Computed values

Q: What does GFN1-xTB (tight binding) give for Ge3CSi12 (Pm)?
A: The V/N is 20.9 Å³/atom.

Task: estimate the PET-OMat-S+D3(BJ) (machine-learned potential) result for a sheet of WMoSe4 (C2/m) (1 layer).
Answer: formation enthalpy -0.51 eV per atom

Q: What does MS2 give for the (110) face of Hf₂Ta₃ (#12) (t_film = 8.8 Å) (remark: doubtful: it includes the strain energy of another functional's geometry)?
A: The γ_surf is 2.63 J/m2.

Task: estimate the r2SCAN+D3(BJ) result for iodine at a substitutional site (I_Se) in Se (#55) (with 12.5% iodine) (remark: doubtful).
Answer: N(E) within ~0.4 eV of E_F 0.330 states/eV per atom

Task: estimate the PBE+D3(BJ) result for a sheet of Mn4Se3Te (Amm2) (1 layer).
Answer: cleavage energy 0.50 J/m2

Task: estimate the PBE result for the (110) face of AlNiRuTi (#99) (t_film = 8.7 Å).
Answer: N(E) within ~0.2 eV of E_F 0.493 states/eV per atom

Task: estimate the HSE06@PBE result for BiCl₈Nb (#3).
Answer: calculated E_g 3.02 eV

Q: What does PBEsol give for Cu4BiAs2PS4 (Pm)?
A: The crystallographic density D_x is 5.475 g cm⁻³, the average nearest-neighbor distance ⟨d_NN⟩ is 2.264 Å, the unit-cell parameter a is 5.297 Å, the lattice parameter b is 3.838 Å, the cell parameter along the c axis is 11.52 Å and the lattice angle β of the conventional cell is 90.24 °.

Task: estimate the PBE0@PBE result for Al₄MgO₈Zn (#119).
Answer: calculated maximum gap around the Fermi energy 7.136 eV and calculated energy separation between the highest filled and lowest empty states 7.136 eV

Q: What does PBE give for Rb2KCrF6 (Fm-3m)?
A: The maximum spin magnetic moment on a single atom is 2.388 μB.

Q: What does PBE give for As₂Ga₂In₃P₃ (#8)?
A: The G_Hill is 34.19 GPa and the VRH-averaged elastic modulus E is 86.10 GPa.

Q: What does PBEsol give for a neutral Zn vacancy (next to 3 Se and 1 Te) in Zn2HgSeTe2 (P3m1) (24-atom cell, from the pure elements)?
A: The ΔE_f is 1.85 eV.

Task: estimate the r2SCAN+D3(BJ) result for a sheet of B₄N₃P (#166) (2-layer slab).
Answer: cleavage energy 0.30 J/m2

Q: What does PET-MAD-S 1.6 (machine-learned potential) give for As₃Lu₂PSc₂ (#139)?
A: The bulk modulus K is 89 GPa.

Task: estimate the PBE+D3(BJ) result for Bi₂Se₃ (#12).
Answer: V/N 28.2 Å³/atom
Measurements on Bi2Se3 (R-3m) find a volume of 28.38 Å³/atom (diffraction).

Q: What does PET-OMat-S+D3(BJ) (machine-learned potential) give for MoS₂Se₄Te₂W₃ (#6)?
A: The G_Hill is 35.84 GPa, the VRH-averaged elastic modulus E is 89.09 GPa, the ω_max(Γ) of the simulation cell is 392.0 1/cm, the ΔH_mix relative to W₃MoSe₄Te₄ (Pm) and W₃MoSe₄S₄ (Pm) is 11.48 meV per atom and the Poisson's ratio (Voigt–Reuss–Hill average) is 0.243.

Task: estimate the PBE result for Bi substituting for Nb in a sheet of NbSe2 (25% Bi).
Answer: electron work function 5.51 eV

Task: estimate the r2SCAN result for Lu2GaAlO6 (C2/m).
Answer: average electron effective mass 0.38 m₀

Task: estimate the LDA+U result for N substituting for O (site 1 of 4) in CdZnSnO4 (Pmc21) (12.5% N).
Answer: maximum spin magnetic moment on a single atom 0.758 μB

Task: estimate the PW91 result for the (010) surface of In6P3Sb2As (Cm) (13.0 Å film).
Answer: calculated E_g 0.71 eV

Q: What does r2SCAN give for CuS₂ (#58)?
A: The N(E) within ~0.4 eV of E_F is 0.425 states/eV per atom.

Q: What does PBE give for the (112̄0) face of As₂MgSn (#160) (t_film = 6.5 Å)?
A: The average nearest-neighbor distance ⟨d_NN⟩ is 2.580 Å, the extent of the slab's atomic coordinates along the surface normal is 4.996 Å and the min. internuclear distance is 2.521 Å.

Task: estimate the LDA result for Br₂CuGaI₂ (#12) (remark: doubtful: it includes the strain energy of another functional's geometry).
Answer: formation enthalpy -0.71 eV per atom

Q: What does PBE give for zirconium replacing titanium (Zr_Ti) (site 1 of 3) in CN₄Ti₅ (#166) (with 20% zirconium)?
A: The N(E) within ~0.4 eV of E_F is 0.360 states/eV per atom.